DFT results

With GGA-PBEsol, we obtain for α-cuprous tetrachloroaluminate a cell volume per atom of 24 Å3/atom. In experiments on CuAlCl4 (Pna21), the volume is 25.06 Å³/atom (293 K, diffraction). Calculations on SnTi2 (P63/mmc) with GGA-PBE yield a cell volume per atom of 19 Å3/atom. In experiments on it, the volume is 17.81 Å³/atom (diffraction). With SevenNet-l3i5 (machine-learned potential), we obtain for Al4CoRhCu2 (P4/mmm) a cell volume per atom of 13 Å3/atom. With GGA-PBEsol, we obtain for SnTiS4 (Imma) (biaxial ε∥ = -1.5%, (001) plane) a cell volume per atom of 21 Å3/atom. Calculations on Ru2LaNaO6 (I-42m) (biaxial ε∥ = -1.6%, (001) plane) with SevenNet-0 (machine-learned potential) yield a cell volume per atom of 12 Å3/atom. Calculations on NiFeO2 (C2/m) (biaxial ε∥ = +1%, (100) plane) with GGA-PBE yield a cell volume per atom of 10 Å3/atom. Calculations on NiRuHf2Si2 (R-3m) with PET-OMat-S (machine-learned potential) yield a cell volume per atom of 17 Å3/atom. Calculations on V2NbTaO10 (Amm2) with PW91 yield a cell volume per atom of 16 Å3/atom. With MACE-MPA-0 (machine-learned potential), we obtain for Fe3Mn (C2/m) a cell volume per atom of 11 Å3/atom. Calculations on MnCuSb (I-4m2) (biaxial ε∥ = +1%, (001) plane) with MACE-MPA-0 (machine-learned potential) yield a cell volume per atom of 19 Å3/atom. Calculations on Al5GaIn2N8 (P3m1) with PET-MAD-S 1.6 (machine-learned potential) yield a cell volume per atom of 12 Å3/atom. With r²SCAN, we obtain for zinc blende aluminium antimonide a cell volume per atom of 30 Å3/atom. In the lab, AlSb (F-43m) shows a volume of 28.86 Å³/atom (diffraction). Calculations on Lu2O2Se (lutetium oxyselenide) (P-3m1) with SevenNet-l3i5 (machine-learned potential) yield a cell volume per atom of 16 Å3/atom. Calculations on WC-type molybdenum monophosphide (biaxial ε∥ = +2.4%, (0001) plane) with PET-OMat-S (machine-learned potential) yield a cell volume per atom of 15 Å3/atom. As measured, unstrained MoP (P-6m2) has a volume of 14.35 Å³/atom (diffraction). Calculations on ZrSn2PtTe8 (C2/m) with PET-OMAD-S (machine-learned potential) yield a cell volume per atom of 30 Å3/atom. With SevenNet-0 (machine-learned potential), we obtain for CuSbTe2 (copper antimony ditelluride) (R-3m) a cell volume per atom of 26 Å3/atom.